When alpha-molybdic anhydride is calculated with vdW-DF3-opt2, the mean atomic volume is 12.7 A^3/atom. Measurements on it find a volume of 12.68 Å³/atom (diffraction). We ran revTPSS on Ba2ZnV2O8 [#14] and found that its mean atomic volume is 15.3 A^3/atom. As measured, it has a volume of 15.12 Å³/atom (diffraction). When La10OSe14 [#142] is calculated with r2SCAN0, the calculated band gap is 3.22 eV. We ran r2SCAN+rVV10 on chalcopyrite CuGaSe2 [I-42d] and found that its shear modulus (isotropic average) is 32.1 GPa, its polycrystalline elastic modulus E is 83.9 GPa, its isotropic Poisson's ratio is 0.309, its elastic tensor component C11 is 99.7 GPa, its elastic tensor component C12 is 59.5 GPa and its elastic tensor component C13 is 60.3 GPa.